Calculated properties

NaAlAsI (space group Fmmm), (010) in-plane biaxial strain of +0.5%; MACE-MPA-0+D3(BJ) (machine-learned potential); average volume per atom: 26.0 Å3/atom
CdZnSeTe (space group R3m), (10-10) in-plane biaxial strain of -1.2%; PBE; average volume per atom: 29.0 Å3/atom
Ir₇GeSi (space group P3m1); MACE-MPA-0 (machine-learned potential); average volume per atom: 15.0 Å3/atom
GaAlO₃ (space group R3); SevenNet-l3i5 (machine-learned potential); average volume per atom: 9.9 Å3/atom
Ni₄N (space group P-43m), (001) in-plane biaxial strain of -1%; PBEsol; average volume per atom: 10.3 Å3/atom
LuTaO₄ (space group Pmn2₁); PBEsol; average volume per atom: 21.0 Å3/atom [lab value: LuTaO4 (P2/c): volume = 11.92 Å³/atom (diffraction)]
24R-SiC; Vashishta (force field); average volume per atom: 10.3 Å3/atom [lab value: volume = 10.37 Å³/atom (24-layer polytype, diffraction)]
MoN (space group P6₃/mmc), (0001) in-plane biaxial strain of +3%; PBE; average volume per atom: 10.5 Å3/atom [lab value: unstrained MoN (P63mc): volume = 10.01 Å³/atom (diffraction)]
BaPbTi₂O₆ (space group Pmm2); PBEsol; average volume per atom: 12.7 Å3/atom
ordered CdSe₀.₃₇₅Te₀.₆₂₅ (space group Pm), 50% unlike-species pairs, Pm ordering; r2SCAN; average volume per atom: 32.8 Å3/atom
Hg₃STe₂ (space group P3m1), -0.75% strain applied along the [0001] axis; Stillinger-Weber (force field); average volume per atom: 30.4 Å3/atom
wurtzite InN (space group P6₃mc), (0001) in-plane biaxial strain of +2%; PBEsol; average volume per atom: 15.9 Å3/atom [lab value: unstrained InN (P63mc): volume = 15.39 Å³/atom (diffraction)]
anatase TiO₂ (space group I4₁/amd), under 8 GPa; PBEsol+U; average volume per atom: 11.0 Å3/atom [lab value: TiO2 (I41/amd) at ambient pressure: volume = 11.37 Å³/atom (298 K, diffraction)]
AuInSeTe (space group P3m1), under 2 GPa; PBE; average volume per atom: 30.3 Å3/atom
ordered Sn₀.₅Ge₀.₅Te (space group C2/m), (100) in-plane biaxial strain of -0.75%; r2SCAN; average volume per atom: 29.4 Å3/atom
NaScW₂O₈ (space group I-4); r2SCAN; average volume per atom: 11.7 Å3/atom
AuAlSe2 (space group P3m1); MACE-MPA-0 (machine-learned potential); average volume per atom: 25.5 Å3/atom
Sc₂InGaSe₆ (space group R3), (0001) in-plane biaxial strain of -2%; PBEsol; average volume per atom: 23.1 Å3/atom
Zn2SeTe (space group P3m1); LAK; average volume per atom: 26.9 Å3/atom
ordered GaP₀.₅Sb₀.₅ (space group P-4m2); PET-OMat-S (machine-learned potential); average volume per atom: 25.2 Å3/atom
MgZnO2 (space group Pmn21); PBEsol; average volume per atom: 11.9 Å3/atom
HfTaN2 (space group P-6m2), +0.5% uniaxial strain along [0001]; PBE; average volume per atom: 11.1 Å3/atom
hcp Sc (space group P63/mmc); PBE; average volume per atom: 24.8 Å3/atom [lab value: volume = 25.00 Å³/atom (diffraction)]
ZnCd₂F₂Br₄ (space group P4/mmm); r2SCAN; average volume per atom: 27.6 Å3/atom